DFT results

* Fe5B2P (I4/mcm), under biaxial strain of +4.5% in the (001) plane: PBEsol lattice parameter a 5.633 Å, c lattice constant 9.705 Å, theoretical density 7.157 g/cm3, average distance from each atom to its closest neighbor 2.115 Å, shortest bond length from Fe to its first coordination sphere 2.127 Å, first-shell Fe bond distance (max.) 2.675 Å [measured: unstrained Fe5B2P (tetragonal Cr5B3-type, I4/mcm): a = 5.482, c = 10.332 Å (diffraction)]